{"formula": "Al3NAs2", "sg": "I-4m2, no. 119", "case": "ε_biax = +3% in the (001) plane", "xc": "PET-MAD-S 1.6+D3(BJ) (machine-learned potential)", "volume [Å³/atom]": 18.1}
{"formula": "Ta3In", "sg": "Cmmm", "xc": "r2SCAN meta-GGA", "volume [Å³/atom]": 18.8}
{"formula": "Ca4SSe3", "sg": "Pmmm, no. 47", "xc": "r2SCAN meta-GGA", "volume [Å³/atom]": 25.4}
{"formula": "TaNbTiSi6", "sg": "P2, no. 3", "xc": "HSE06 hybrid DFT", "volume [Å³/atom]": 14.2}
{"formula": "Be2SeTe", "sg": "P-4m2, no. 115", "xc": "r2SCAN+D3(BJ)-ATM", "volume [Å³/atom]": 19.6}
{"formula": "MgZn2S3", "sg": "I-4m2, no. 119", "xc": "PET-OMat-S (machine-learned potential)", "volume [Å³/atom]": 21.1}
{"formula": "NbP2", "sg": "C2/m, no. 12", "case": "[010] axis strained uniaxially by +1.2%", "xc": "optB88-vdW", "volume [Å³/atom]": 16.5}
{"formula": "BaIrNiCu", "sg": "R3m, no. 160", "xc": "mBEEF", "volume [Å³/atom]": 20.8}
{"formula": "Cu2RhAl3", "sg": "Cmmm", "xc": "DFT (PBEsol)", "volume [Å³/atom]": 13.0}
{"formula": "Mg4CuAg3Sb4", "sg": "P-43m, no. 215", "xc": "r2SCAN meta-GGA", "volume [Å³/atom]": 22.1}
{"formula": "ZrPt2Zn", "sg": "P4/mmm, no. 123", "xc": "r2SCAN meta-GGA", "volume [Å³/atom]": 16.3}
{"formula": "Zr4AuCu", "sg": "Cmmm", "xc": "MACE-MPA-0 (machine-learned potential)", "volume [Å³/atom]": 20.4}
{"formula": "AlBN2", "sg": "R3m, no. 160", "case": "pressure: 3 GPa", "xc": "AM05", "volume [Å³/atom]": 8.1}
{"formula": "Mg3ZnSi2", "sg": "Pn-3m, no. 224", "xc": "DFT-LDA", "volume [Å³/atom]": 19.5}
{"formula": "TaWCN", "sg": "Pmn2_1, no. 31", "xc": "DFT (PBEsol)", "volume [Å³/atom]": 10.3}
{"formula": "MgZnYSi2", "sg": "Pmmm, no. 47", "xc": "r2SCAN-L", "volume [Å³/atom]": 18.5}
{"formula": "MgCdSeS", "sg": "P1, no. 1", "xc": "r2SCAN meta-GGA", "volume [Å³/atom]": 25.0}
{"formula": "In2AlBi3", "sg": "Cm, no. 8", "xc": "DFT-LDA", "volume [Å³/atom]": 27.3}
{"formula": "Cu2HgSnS2TeSe", "sg": "Cm, no. 8", "xc": "HSE06 hybrid DFT", "volume [Å³/atom]": 24.5}
{"formula": "Cd3Zn2S5", "sg": "R3m", "xc": "DFT (PBEsol)", "volume [Å³/atom]": 22.4}
{"formula": "Ga2NAs", "sg": "R3m", "xc": "DFT-LDA", "volume [Å³/atom]": 16.4}
{"formula": "Rb2PdF5", "sg": "P4/mmm", "case": "at 2.5 GPa", "xc": "PET-MAD-S 1.6 (machine-learned potential)", "volume [Å³/atom]": 17.4}
{"formula": "Ba3Bi2Se6", "sg": "R-3m, no. 166", "xc": "rVV10", "volume [Å³/atom]": 33.5}
{"formula": "Pt7Cu", "sg": "Fm-3m, no. 225", "xc": "rev-vdW-DF2", "volume [Å³/atom]": 15.0, "measured": "volume = 14.77 Å³/atom (diffraction)"}
{"formula": "CuF3", "sg": "R-3c, no. 167", "case": "ε_biax = +2.4% in the (10-10) plane", "xc": "DFT (PBEsol)", "volume [Å³/atom]": 12.4}
{"formula": "BaCa3Se4", "sg": "P4/mmm, no. 123", "case": "pressure: 6 GPa", "xc": "r2SCAN meta-GGA", "volume [Å³/atom]": 26.3}
{"formula": "HfZrGe", "sg": "P4/nmm", "xc": "DFT-LDA", "volume [Å³/atom]": 18.8}
{"formula": "In3GaTeS3", "sg": "Pm, no. 6", "xc": "r2SCAN meta-GGA", "volume [Å³/atom]": 26.2}
{"formula": "VNb2Mn3", "sg": "P4/mmm, no. 123", "xc": "DFT (PBEsol)", "volume [Å³/atom]": 13.1}
{"formula": "full-Heusler MnFe2Si", "case": "[001] axis strained uniaxially by -0.75%", "xc": "HSE06 hybrid DFT", "remark": "doubtful", "volume [Å³/atom]": 13.5, "measured": "unstrained MnFe2Si (Fm-3m): volume = 10.92 Å³/atom (diffraction)"}
{"formula": "Ca2Au2PSb", "sg": "P3m1", "xc": "DFT (PBEsol)", "volume [Å³/atom]": 22.3}
{"formula": "CsLaS2", "sg": "R3m", "xc": "vdW-DF3-opt1", "volume [Å³/atom]": 31.6}